Experimentally, bulk Mn3P (I-4) has a band gap of 0 eV (a metal, no gap).
Q: What does r2SCAN+rVV10 give for a (001) slab of orthorhombic Mn$_{3}$P (space group #63) (8.6-Å-thick slab) (remark: not the ground state)?
A: The calculated band gap is 0.00 eV.

Q: What does PBEsol give for a (11$\bar{2}$0)-oriented film of InGa$_{4}$Bi (thickness ≈ 7 Å, Ge substituted for the outermost Ga)?
A: The calculated band gap is 0.00 eV.

Q: What does HISS give for orthorhombic Sc$_{6}$Ru$_{5}$Co (space group #71)?
A: The calculated band gap is 0.00 eV.

Q: What does HSE06 give for the (010) surface of PtNi5Al6 (space group Cmmm) (18.5 Å film)?
A: The calculated band gap is 0.00 eV.

Q: What does HSE06 give for a (100) slab of monoclinic Zr$_{2}$TiN$_{2}$ (space group #12) (9.2-Å-thick slab)?
A: The calculated band gap is 0.00 eV.

Q: What does HSE12s give for a (100) slab of orthorhombic YCo$_{2}$AlC (space group #63) (7.6-Å-thick slab)?
A: The calculated band gap is 0.00 eV.

Task: estimate the HSE12 result for a (010) slab of orthorhombic SnSiGe$_{2}$ (space group #44) (slab thickness 13.6 Å, H-passivated).
Answer: calculated band gap 0.75 eV

Task: estimate the HISS result for a (110)-oriented film of Y$_{3}$Au$_{2}$Zn (thickness ≈ 13 Å, Ag substituted for the outermost Au).
Answer: calculated band gap 0.00 eV